Computed values

hybrid DFT (HSE06) predicts that neutral sulfur on the selenium site (SSe) in Cd<sub>2</sub>SSe (Pmmn, orthorhombic) (32-site supercell) has a theoretical largest eigenvalue gap in the neighborhood of the Fermi level of 0.668 eV and a theoretical E<sub>gap</sub> (HOMO-LUMO) of 0.668 eV.
r²SCAN0 gives Sr<sub>2</sub>GeO<sub>4</sub> (I4/mmm, tetragonal) a theoretical largest eigenvalue gap in the neighborhood of the Fermi level of 5.795 eV and a theoretical E<sub>gap</sub> (HOMO-LUMO) of 5.795 eV.
hybrid DFT (HSE06) gives a germanium-on-gold substitution (GeAu) in AuAgRb<sub>2</sub>H<sub>6</sub> (I4/mmm, tetragonal) (1/4 substitution) a theoretical largest eigenvalue gap in the neighborhood of the Fermi level of 0.559 eV and a theoretical E<sub>gap</sub> (HOMO-LUMO) of 0.000 eV.
GW (G0W0 from PBE) predicts that a gold-on-silver substitution (AuAg) (3-fold site) in BiAg<sub>2</sub>O<sub>3</sub> (Pnn2, orthorhombic) (1/8 substitution) (remark: doubtful) has a theoretical largest eigenvalue gap in the neighborhood of the Fermi level of 1.183 eV. In experiments on undoped BiAg2O3 (orthorhombic Pnn2), the band gap is 1.25 eV (ceramic, spectroscopic ellipsometry).
M06-SX gives a lead-on-tin substitution (PbSn) in RaB<sub>2</sub>SnO<sub>6</sub> (R-3, rhombohedral) (1/7 substitution) a theoretical largest eigenvalue gap in the neighborhood of the Fermi level of 5.245 eV and a theoretical E<sub>gap</sub> (HOMO-LUMO) of 5.245 eV.
hybrid DFT (HSE06) gives AlZn<sub>2</sub>AgO<sub>4</sub> (I-42m, tetragonal) a theoretical largest eigenvalue gap in the neighborhood of the Fermi level of 1.918 eV and a theoretical E<sub>gap</sub> (HOMO-LUMO) of 1.918 eV.
hybrid DFT (HSE06) gives a tellurium-on-sulfur substitution (TeS) in Cu<sub>2</sub>B<sub>2</sub>SSe<sub>3</sub> (C2, monoclinic) (1/4 substitution) a theoretical largest eigenvalue gap in the neighborhood of the Fermi level of 2.328 eV and a theoretical E<sub>gap</sub> (HOMO-LUMO) of 2.328 eV.
HSEsol predicts that wakefieldite (VYO<sub>4</sub>) has a theoretical largest eigenvalue gap in the neighborhood of the Fermi level of 4.374 eV and a theoretical E<sub>gap</sub> (HOMO-LUMO) of 4.374 eV. In experiments on it, the band gap is 3.7 eV (phosphor host, Eu activated).